DFT results

r²SCAN+rVV10 run on trigonal SnNiAuIn (space group P3m1), +0.75% biaxial strain in the (11-20) plane finished: cell volume per atom = 19.4 Å³ per atom
MACE-MPA-0+D3(BJ) (machine-learned potential) run on hexagonal potassium peroxide (space group P-6m2) finished: cell volume per atom = 18.4 Å³ per atom [experiment: KO (Cmce): volume = 19.10 Å³/atom (diffraction)]
r2SCAN run on orthorhombic Ga2InAg3Pd3Pt3 (space group Cmm2) finished: cell volume per atom = 15.8 Å³ per atom
HISS run on TaNiCu4 (space group F-43m) finished: cell volume per atom = 12.4 Å³ per atom